Computed values

formula, space group, system, theory, remark, result, experiment
galena (PbS), Fm-3m, +0.5% uniaxial strain along [110], r²SCAN, without LO-TO splitting, highest phonon wavenumber at q = 0 (without LO–TO splitting) 43 cm-1, "unstrained PbS (Fm-3m): highest zone-centre phonon 65.04 cm⁻¹ (300 K, zone-centre TO phonon)"
Al3ZnZr2, "R-3m, No. 166", -, GAM, -, calculated Eg 0.00 eV, -
CaSrI4, "P2/m, No. 10", biaxially strained by -2% in the (100) plane, TASK, -, calculated minimum vertical band gap 5.383 eV, -
Ba4AsBiO, "I4mm, No. 107", -, GGA-PBEsol, without LO-TO splitting, highest phonon wavenumber at q = 0 (without LO–TO splitting) 277 cm-1, -
SnBrI3, "P2_1, No. 4", under 2 GPa, r²SCAN+D3(BJ), doubtful; without LO-TO splitting, highest phonon wavenumber at q = 0 (without LO–TO splitting) 260 cm-1, -
CuRh2Ir2, "Cm, No. 8", -, r²SCAN, -, lattice parameter along the a axis 8.452 angstrom; length of lattice vector b 3.785 angstrom; c 5.980 angstrom; ρ 16.04 g/cm^3; average distance from each atom to its closest neighbor 2.657 angstrom; conventional unit cell angle β 135.0 °, -
AlNaS2, "C2, No. 5", -, r²SCAN, -, frequency of the lowest Γ-point optical mode (negative values denote imaginary frequencies) 67.50 cm-1; mean clamped-ion dielectric constant 2.537; directionally averaged long-wavelength refractive index 1.593, -
SrSn2, P-3m1, -, SG4, -, cell volume per atom 31.9 Å³/atom, -
Ba2BO3Cl, "P-3m1, No. 164", -, LAK, doubtful: it includes the strain energy of another functional's geometry, formation energy from the elements -3.09 eV per atom, -
GaZnAl4, "P4/mmm, No. 123", -, GGA-PBEsol, -, cell volume per atom 16.0 Å³/atom, -
WLu6S12, "R-3, No. 148", -, r²SCAN, doubtful, effective mass of electrons 0.84 m_e, -
AlK2LiCl6, "Fm-3m, No. 225", -, HSE06, -, formation energy from the elements -1.88 eV per atom, -